ZnHg₄Se₂Te₃ (space group R3m, No. 160), sheared by +4.5% between the [0001] and [11̄00] axes / LDA / calculated VBM–CBM gap 0.00 eV
Ni₂PtCo₃W₂ (space group Pmm2, No. 25), uniaxially strained by +0.75% along [001] / r2SCAN / mean density of states in a window of roughly ±0.2 eV centred on EF 0.727 states/eV per atom / elastic strain energy 0.517 meV/atom / σ_uniaxial (tensile > 0) 1.750 GPa
CoRh₄Ti₅ (space group P4/mmm, No. 123) / rMS-RPBEl / mean density of states in a window of roughly ±0.2 eV centred on EF 0.967 states/eV per atom / spin polarization near EF 2.90 %
SnGeS₃ (space group P3̄1m, No. 162) / rev-vdW-DF2 / volume per atom 23.1 Å3/atom; vs experiment: SnGeS3 (P21/c): volume = 24.47 Å³/atom (diffraction)
Pd₄Hf₃Si₄ (space group Immm, No. 71) / vdW-DF2 / formation energy from the elements -0.52 eV atom⁻¹
Al₃Cu₆Eu₂Ba (space group C2/m, No. 12), +1.2% biaxial strain parallel to (010) / PBEsol / net magnetization 1.17 μ_B/atom
Ga₂MgAg₂Y₂ (space group P1̄, No. 2), P1̄ atomic arrangement / r2SCAN+D3(BJ)-ATM / mean density of states in a window of roughly ±0.4 eV centred on EF 0.508 states/eV per atom
AgCu₂Au (space group P4/mmm, No. 123) / HSE12s / elastic stiffness c13 106.7 GPa / elastic stiffness c33 118.4 GPa / elastic stiffness c44 60.16 GPa / polycrystalline Poisson's ratio ν (Hill average) 0.378 / longitudinal sound velocity vl (polycrystalline) 3.554 km s⁻¹ / polycrystalline transverse sound velocity 1.574 km s⁻¹
GaCu₂Mn (space group Fm3̄m, No. 225), starting from the I4/mmm structure / PBEsol / mean density of states in a window of roughly ±0.2 eV centred on EF 0.328 states/eV per atom / ⟨vF⟩ 7.458 10⁵ m/s / spin polarization near EF 1.38 % / Hill-averaged shear modulus GH 34.85 GPa / E_Hill 96.56 GPa / elastic stiffness c11 144.3 GPa
AuZr₄AsO₂ (space group P6̄m2, No. 187) / MACE-MPA-0 (machine-learned potential) / bulk modulus 162 GPa
AlB2-type CrB₂, +1.5% biaxial strain parallel to (0001) / LDA (VWN) / calculated VBM–CBM gap 0.00 eV; vs experiment: unstrained CrB2 (P6/mmm): band gap = 0 eV (a metal, no gap)
Pb2ZrO2Se2 (space group I4/mmm), +1% uniaxial strain along [110] / SOGGA / average electron effective mass 0.24 mₑ
Ir₅W (space group Amm2, No. 38), -1.2% biaxial strain parallel to (100) / r2SCAN / maximum first-shell bond length around tungsten 2.736 Å / strain perpendicular to the (100) plane 0.825 %
AlAu₂Zr (space group P6₃/mmc, No. 194), -1.6% biaxial strain parallel to (0001) / EAM (force field) / elastic strain energy 4.075 meV/atom / average in-plane stress (tensile positive) -2.006 GPa
Zn₂PbMg₂Te₅ (space group I4̄m2, No. 119) / PBEsol+D3(BJ) / harmonic mean of the directional hole effective masses 0.872 mₑ
RhCo2Ni (space group Pmm2), +0.75% biaxial strain in the (001) plane / MACE-MPA-0 (machine-learned potential) / volume per atom 12.0 Å3/atom
LiBC (space group P63/mmc) / PBEsol / average electron effective mass 0.18 mₑ
Nb₂NaKS₆ (space group Cm, No. 8) / PBEsol / volume per atom 22.2 Å3/atom
CrNaTe₂ (space group P3̄m1, No. 164) / r2SCAN / bulk modulus 39 GPa
PbCa₂Cl₆ (space group P3̄1m, No. 162) / PET-OMat-S+D3(BJ) (machine-learned potential) / formation energy from the elements -2.26 eV atom⁻¹
In2MnZnF6 (space group Fm-3m) / HSE06 / highest spin magnetic moment among all atomic sites 4.449 Bohr magnetons
PtZrSSe₃ (space group Pm, No. 6) / r2SCAN+D3(BJ) / formation energy from the elements -0.97 eV atom⁻¹
NaBaTiBiO6 (space group F-43m), -1% biaxial strain in the (001) plane / evGW0@r2SCAN / calculated smallest direct gap 2.973 eV
ordered Hf₀.₇₅Ti₀.₂₅O₂ (space group P4̄m2, No. 115), in the unit cell of Hf₃ZrO₈ / HSE06 / calculated smallest direct gap 3.724 eV
As (space group Pm-3m) / rev-vdW-DF2 / bulk modulus 80 GPa; vs experiment: As (R-3m): bulk modulus = 63.1 GPa (298 K)
AlAuTi₂ (space group I4/mmm, No. 139) / MACE-MPA-0 (machine-learned potential) (remark: without LO-TO splitting) / highest Γ-point phonon frequency 270 cm⁻¹
C2H6Cl2SO (space group P21), at 6 GPa / PET-MAD-S 1.6+D3(BJ) (machine-learned potential) / volume per atom 9.8 Å3/atom
SmAgS₂ (space group R3̄m, No. 166) / PBEsol / longitudinal sound velocity vl (polycrystalline) 3.820 km s⁻¹ / polycrystalline transverse sound velocity 1.635 km s⁻¹ / elastic-constant Debye temperature TD 201.0 K
post-aragonite CaCO₃, under 8 GPa / PBEsol (remark: doubtful) / average electron effective mass 1.74 mₑ
VPtS2Se2 (space group Pm) / PET-OMat-S (machine-learned potential) (remark: doubtful: it includes the strain energy of another functional's geometry) / formation energy from the elements -0.49 eV atom⁻¹
Al₂CuNiRu₂ (space group P4mm, No. 99) / MACE-MPA-0 (machine-learned potential) / Hill-averaged shear modulus GH 89.14 GPa / E_Hill 230.3 GPa / elastic stiffness c11 261.5 GPa / elastic stiffness c12 148.9 GPa / elastic stiffness c13 142.2 GPa / elastic stiffness c33 271.1 GPa
Bi₂Ge₂O₇ (space group C2/m, No. 12) / HSE06 / calculated smallest direct gap 3.172 eV / median of the optical transition energies 8.217 eV